DFT results

tetragonal Cd2AsCl [I-42d]
functional: r²SCAN+D3(BJ)
mean electron effective mass: 0.12 m_e

rhombohedral Al7PAs4Sb2 [R3m]
functional: PET-MAD-S 1.6 (machine-learned potential)
shear modulus (Hill average): 35.91 GPa
Young's modulus (Hill average): 90.59 GPa
elastic constant C11: 114.8 GPa
elastic constant C12: 39.22 GPa
elastic constant C13: 32.72 GPa
elastic constant C33: 131.2 GPa

rhombohedral Y2SbTe [R-3m]
functional: PBEsol
elastic constant C13: 51.45 GPa
elastic constant C33: 92.08 GPa
elastic constant C44: 57.10 GPa
Drude plasma energy (mean over directions): 4.587 eV
Drude plasma energy (in the basal plane): 4.650 eV
Drude plasma energy (along c): 4.457 eV

rhombohedral HfHgF6 [R-3]
functional: PET-MAD-S 1.6 (machine-learned potential)
remark: doubtful: it relaxed to a cell whose proportions differ from the given one's by over 8%
volume: 16.3 Å³/atom

tetragonal Au2BaBAs [I4mm]
functional: PBEsol
calculated band gap: 0.00 eV

rhombohedral Zn3Be2Se4Te [R3m]
functional: r2SCAN
formation energy: -0.76 eV/atom

trigonal Tl3Pd2 [P-3m1], -2.4% (10-10) biaxial strain
functional: PET-OMat-S (machine-learned potential)
lowest optical phonon at the zone centre (negative if imaginary): 42.27 cm⁻¹

rutile germanium oxide
functional: MACE-MPA-0 (machine-learned potential)
remark: without LO-TO splitting
highest zone-center phonon frequency: 775 cm-1
expt.: highest zone-centre phonon = 873 cm⁻¹ (rutile-type, 300 K, micro-Raman spectroscopy)